{"formula": "Ga₄In₂Se₃S₃", "case": "freestanding sheet, uniaxial ε = +1.5% along the shortest lattice translation", "xc": "DFT-PBE", "remark": "doubtful", "electron affinity [eV]": 4.07}
{"formula": "sphalerite zinc(II) selenide", "xc": "DFT-r2SCAN", "volume [Å³ per atom]": 22.7, "measured": "volume = 22.55 Å³/atom (diffraction)"}